| formula | space group | case | experimental value | functional | remark | result |
|---|---|---|---|---|---|---|
| TaCrF6(101) slab | No. 139 | Cr termination above 2 F, from the bulk band edges | - | HSE06 hybrid DFT | - | EA 2.82 eV |
| RhLi3H6(001) slab | No. 62 | H termination above a half layer of Li and 2 H | - | r2SCAN meta-GGA | - | surface energy γ 0.42 J m-2 |
| SrCo2P2O8(001) slab | No. 2 | O termination above Co | - | r2SCAN+U | - | computed surface band gap 3.02 eV |
| RuNiF6(01-12) slab | No. 148 | a half layer of F termination above 2 F, NiRu, 2 F, 2 F and 2 F, from the bulk band edges | - | HSE06 hybrid DFT | - | EA 6.41 eV |
| Sn2TlBr5(101) slab | No. 140 | a half layer of Br termination above Br and Sn | - | r2SCAN+rVV10 | - | outward relaxation of surface Br atoms relative to the slab center 0.08 angstrom |
| Ga2Si2O7(010) slab | No. 14 | 2 O termination above Ga | - | r2SCAN meta-GGA | - | surface energy γ 1.22 J m-2 |
| Cu(IO3)2 | P21 | (001) surface, ending in I over O and O | - | r2SCAN meta-GGA | - | surface energy γ 0.58 J m-2 |
| AlGaO3 | No. 33 | chromium at the gallium position, position 4a, x/a = 0.18, y/b = 0.15, z/c = 0 | - | r2SCAN with HSE06 band edges | - | unpaired electron count at charge +3 0.00; unpaired electron count at charge +2 1; unpaired electron count at charge +1 2; unpaired electron count at charge 0 3; unpaired electron count at charge -1 4 |
| MgBi2S4 | No. 12 | sulfur-site vacancy, most favourable growth environment for this defect, position 4i, (x, y, z) = (0.17, 0, 0.68) | - | r2SCAN with HSE06 band edges | further charges may be stable | defect formation enthalpy with the Fermi energy at midgap 1.12 eV |
| zinc-blende boron nitride | - | pair made of carbon at the nitrogen position and magnesium at the boron position | - | PBE0 | - | pair binding energy (C(N)[1+] + Mg(B)[0] → (C(N)-Mg(B))[1+], energy released on pairing) 1.54 eV; pair binding energy (C(N)[0] + Mg(B)[0] → (C(N)-Mg(B))[0], energy released on pairing) 1.81 eV; pair binding energy (C(N)[0] + Mg(B)[1-] → (C(N)-Mg(B))[1-], energy released on pairing) 0.79 eV; pair binding energy (C(N)[1-] + Mg(B)[1-] → (C(N)-Mg(B))[2-], energy released on pairing) -2.33 eV |
| germanium-I | - | pair made of a phosphorus substitutional and an antimony substitutional | - | HSE06 hybrid DFT | - | pair binding energy (P(Ge)[1+] + Sb(Ge)[1+] → (P(Ge)-Sb(Ge))[2+], energy released on pairing) -0.43 eV; pair binding energy (P(Ge)[1+] + Sb(Ge)[1+] + 2 e⁻ → (P(Ge)-Sb(Ge))[0], energy released on pairing) 0.25 eV |
| GaIn2BiS6 | No. 11 | vanadium at the gallium position | - | r2SCAN+rVV10 with HSE06 band edges | - | emission bandwidth at 300 K for electron capture by a center of charge +1 0.41 eV |
| Gd0.75Er0.25VO4 | No. 141 | random substitutional alloy | - | r2SCAN meta-GGA | - | cell volume per atom 13.5 Å3/atom |
| YNb0.1Ta0.9O4 | C2/c | random alloy | - | r2SCAN meta-GGA | - | cell volume per atom 12.3 Å3/atom |
| ScSb3Te6 | No. 166 | zirconium at the scandium position | - | HSE06 hybrid DFT | further charges may be stable | transition level ε(1+/0) measured from the VBM 0.83 eV; donor ionization energy (1+/0) 0.20 eV |
| wurtzite BeTe | P63mc | interstitial Be | - | HSE06 hybrid DFT | - | transition level ε(2+/1+) measured from the VBM 1.28 eV; transition level ε(2+/1+) measured down from the CBM 1.63 eV; transition level ε(1+/0) measured from the VBM 1.62 eV; donor ionization energy (1+/0) 1.29 eV; acceptor ionization energy (0/1-) 2.11 eV; transition level ε(0/1-) measured down from the CBM 0.81 eV |
| BeAg2GeS4 | No. 82 | nitrogen at the sulfur position | - | r2SCAN with HSE06 band edges | - | acceptor ionization energy (0/1-) 0.74 eV; transition level ε(0/1-) measured down from the CBM 1.91 eV |
| Co5B16(100) slab | No. 51 | a half layer of B termination above B | - | r2SCAN meta-GGA | - | E_vac − EF 5.37 eV |
| BaPd2SnBi | P21/m | (001) surface, ending in half a plane of Bi over Pd | - | r2SCAN+rVV10 | - | surface energy γ 1.04 J m-2 |
| Rh4ThB4(100) slab | No. 137 | a half layer of Rh termination above B | - | r2SCAN meta-GGA | - | directionally averaged tensile surface stress 1.5 N/m |
| hafnium monosilicide(111) slab | No. 63 | Si termination above Hf | - | r2SCAN meta-GGA | - | surface energy γ 1.60 J m-2 |
| Pd8Fe3 | No. 12 | neutral palladium-site vacancy, 4i, frac. coords. 0.45 0 0.18, μ_Pd at the Pd-rich limit | - | r2SCAN meta-GGA | - | defect formation energy 1.30 eV |
| Ga4Sm9(110) slab | No. 87 | Sm termination above Sm and Ga | - | r2SCAN meta-GGA | - | E_vac − EF 2.60 eV |
| wurtzite gallium nitride | - | pair made of arsenic at the nitrogen position and cadmium at the gallium position | - | HSE06 hybrid DFT | As_N–Cd_Ga(+3) can rearrange into a lower defect; As_N–Cd_Ga can rearrange into a lower defect | metastable transition level ε(3+/2+) measured from the VBM 0.91 eV; metastable transition level ε(3+/2+) measured down from the CBM 2.29 eV |
| ordered Hf0.5Zr0.5O2 | No. 7 | pair made of titanium at the hafnium position and yttrium at the zirconium position, ordered alloy structure | - | HSE06 hybrid DFT | - | total magnetization for charge state q = 0 1 Bohr magnetons; total magnetization for charge state q = -1 0 Bohr magnetons; total magnetization for charge state q = -2 1 Bohr magnetons; total magnetization for charge state q = -3 2 Bohr magnetons |
| PtPdSr(011) slab | No. 74 | Pd termination above Sr and, on the other side, Sr termination above PdPt2 | - | r2SCAN meta-GGA | - | avg. surface energy γs 1.09 J m-2; mean tensile surface stress averaged over in-plane directions 2.6 N/m |
| α-dibismuth trimolybdenum dodecaoxide | - | hydrogen interstitial, at the chemical potential limit most favorable to the defect | - | r2SCAN with HSE06 band edges | - | defect formation energy of the +1 charge state for EF at the valence band edge -2.02 eV; defect formation energy of the 0 charge state for EF at the valence band edge 0.84 eV; defect formation energy of the -1 charge state for EF at the valence band edge 4.74 eV |
| ZrRuRhAl | F-43m | (110) surface, ending in ZrRuRhAl over ZrRuRhAl | - | r2SCAN meta-GGA | - | surface energy γ 2.29 J m-2 |
| InGa3N4 | Cm | N vacancy, site 2a at 0.43 0 0.74, in equilibrium with the phases into which the crystal would decompose | - | r2SCAN with HSE06 band edges | further charges may be stable | defect formation enthalpy with the Fermi energy at midgap 0.68 eV |
| C20H14O2 | P-1 | Cl on O's site | - | r2SCAN+rVV10 with HSE06 band edges | further charges may be stable | unpaired electron count at charge +1 0.00; unpaired electron count at charge 0 1 |
| AgIn3P2Te2 | P-4m2 | In on Ag's site, in the growth that favours it most | - | r2SCAN+rVV10 with HSE06 band edges | further charges may be stable | defect formation energy of the +2 charge state for EF at the valence band edge -0.21 eV; defect formation energy of the 0 charge state for EF at the valence band edge 1.14 eV |
| SrTiO3 | R-3c | (10-14) surface, ending in O over SrTiO, from the bulk band edges | SrTiO3 (perovskite, Pm-3m): electron affinity = 4.1 eV (single crystal) | r2SCAN meta-GGA | - | EA 4.12 eV |